First-principles data

formula  symmetry  method  mean atomic volume [A^3/atom]  measured
Al₂NiCoO₆  R3, No. 146  PET-OMat-S (machine-learned potential)  9.1  -
BiAsO4  I41/a  SevenNet-0 (machine-learned potential)  13.1  volume 12.58 Å³/atom (diffraction)
AlIn₂Sb₃  I4̄m2, No. 119  PBEsol+D3(BJ)  32.1  -
BiTa2Ge2Sb  P4mm  PBE  20.4  -
TaVC₂  P4/mmm, No. 123  SevenNet-l3i5 (machine-learned potential)  10.4  -
ordered Ge₀.₃₇₅Si₀.₆₂₅  Cm, No. 8  SevenNet-l3i5 (machine-learned potential)  21.5  -
Zn3CdTe4  P-43m  PBE  31.1  -
ordered Si₀.₅Ge₀.₅O₂  I4₁md, No. 109  rigid-ion Morse (force field)  8.9  -
TiHfNiFeO₆  R3, No. 146  CHGNet 0.3.0 (machine-learned potential)  11.3  -
ordered Ge₀.₂₅Si₀.₇₅  P3m1, No. 156  SevenNet-0 (machine-learned potential)  21.3  -
ordered AlP₀.₅As₀.₅  Cm, No. 8  PET-MAD-S 1.6 (machine-learned potential)  21.7  -
Ti3SnO8  R-3  PBEsol  9.9  -
ordered ZnHf₀.₂₅Zr₀.₇₅O₃  R3, No. 146  SevenNet-l3i5 (machine-learned potential)  12.1  -
Ga₂In₄TeSe₅  Cm, No. 8  r2SCAN+D3(BJ)  28.8  -
indium antimonide  -  PBEsol  34.7  volume 33.98 Å³/atom (diffraction)
ordered PbSe₀.₅S₀.₅  P4/mmm, No. 123  PBE  28.7  -
Ga₃In₂AlN₆  C2/m, No. 12  PET-OMat-S (machine-learned potential)  10.7  -
ordered Mg₀.₅Zn₀.₅Te  R3m, No. 160  PBEsol  30.6  -
ordered HfTa₀.₅Nb₀.₅Re  C2/m, No. 12  SevenNet-0 (machine-learned potential)  18.7  -
Al₂AgNi  R3̄m, No. 166  PBEsol  14.2  -
zinc blende scandium nitride  F4̄3m, No. 216  PBEsol  14.2  ScN (Fm-3m): volume 10.94 Å³/atom (diffraction)
calcite calcium carbonate  R3̄c, No. 167  PET-OMAD-S (machine-learned potential)  12.1  volume 12.27 Å³/atom (diffraction)
WMo  Imma  MACE-MPA-0 (machine-learned potential)  15.9  -
ordered Ba₀.₅Ca₀.₅TaO₃  Fm3̄m, No. 225  MACE-MPA-0 (machine-learned potential)  13.5  -
α-diplatinum silicide  -  PBE  15.8  volume 15.49 Å³/atom (diffraction)
Ag₄SO  P4̄3m, No. 215  SevenNet-l3i5 (machine-learned potential)  22.5  -
alpha-lanthanum dicarbide  -  PET-MAD-S 1.6 (machine-learned potential)  17.2  volume 16.95 Å³/atom (diffraction)
Hg₇K₂  P3̄m1, No. 164  PBEsol  27.5  -
AlZnPd₄  Pmn2₁, No. 31  PBEsol  14.1  -
Ru₃Re  P6₃/mmc, No. 194  SevenNet-0 (machine-learned potential)  14.2  -
SnSi₂  P3m1, No. 156  PBEsol  24.5  -
aluminum arsenide  -  PBEsol  23.2  volume 22.67 Å³/atom (diffraction)